monoclinic GaInS3 (space group P2_1/m, monoclinic)
functional: LDA
volume: 22.3 Å³/atom

orthorhombic TaCs3S2Se2 (space group Fmm2, orthorhombic)
functional: PBEsol
volume: 37.6 Å³/atom

Ta5Ru (space group C2/m)
functional: HSE06
volume: 17.1 Å³/atom

orthorhombic AgYSrS2Se (space group Cmcm, orthorhombic)
functional: PBEsol
volume: 23.4 Å³/atom

orthorhombic SiC (space group Imm2, orthorhombic), (100) plane strained biaxially by -0.8%
functional: PBEsol
volume: 10.7 Å³/atom
measured: unstrained SiC (R3m): volume 10.36 Å³/atom (diffraction)

cubic MoGe (space group Pm-3m, cubic)
functional: HSE06
volume: 14.8 Å³/atom

rhombohedral Al2In3As5 (space group R3m, rhombohedral), +3% uniaxial strain parallel to [0001]
functional: MACE-MPA-0 (machine-learned potential)
volume: 27.4 Å³/atom

monoclinic PbSiO4 (space group P2/c, monoclinic)
functional: BEEF-vdW
volume: 11.0 Å³/atom

tetragonal Ga2Ni2Ba (space group I4/mmm, tetragonal)
functional: PBEsol
volume: 18.4 Å³/atom

ZnS (space group P63mc), at 10 GPa
functional: PET-OMAD-S (machine-learned potential)
volume: 17.3 Å³/atom
measured: ZnS (16-layer polytype, P63mc) at ambient pressure: volume 19.78 Å³/atom (diffraction)

tetragonal W2P (space group I4/mcm, tetragonal)
functional: HSE06
volume: 14.0 Å³/atom

monoclinic CdCa4SrSe6 (space group C2/m, monoclinic)
functional: HSE06
volume: 26.5 Å³/atom

wurtzite AlSb (space group P63mc), -0.75% biaxial strain in the (0001) plane
functional: PBEsol+D3
volume: 28.4 Å³/atom
measured: unstrained AlSb (F-43m): volume 28.86 Å³/atom (diffraction)

CaMn2P2 (space group P-3m1), -0.75% uniaxial strain along [0001]
functional: SevenNet-l3i5 (machine-learned potential)
volume: 16.8 Å³/atom

Ta4MoC4 (space group I4/m)
functional: r²SCAN
volume: 11.9 Å³/atom

trigonal Ta2Nb2TiN5 (space group P3m1, trigonal)
functional: PBEsol
volume: 10.4 Å³/atom

berndtite (SnS2) (space group P-3m1, trigonal), (0001) plane strained biaxially by -1.5%
functional: PET-MAD-S 1.6+D3(BJ) (machine-learned potential)
volume: 22.4 Å³/atom

rhombohedral ScMgS2 (space group R-3m, rhombohedral)
functional: AM05
volume: 17.3 Å³/atom

cubic ZrSc3 (space group Pm-3m, cubic)
functional: SOGGA
volume: 22.9 Å³/atom

Al4N3P (space group P-43m), at 4 GPa
functional: LDA
volume: 12.1 Å³/atom

CrSnO4 (space group P213)
functional: CHGNet 0.3.0 (machine-learned potential)
volume: 15.6 Å³/atom

CoGe2N2S2 (space group C2/m), at 2 GPa
functional: LDA
volume: 12.6 Å³/atom

orthorhombic IrTi (space group Cmcm, orthorhombic)
functional: HSE06
volume: 14.7 Å³/atom
measured: IrTi (P4/mmm): volume 14.74 Å³/atom (diffraction)

monoclinic InB3N4 (space group Pm, monoclinic)
functional: sX-LDA
volume: 8.4 Å³/atom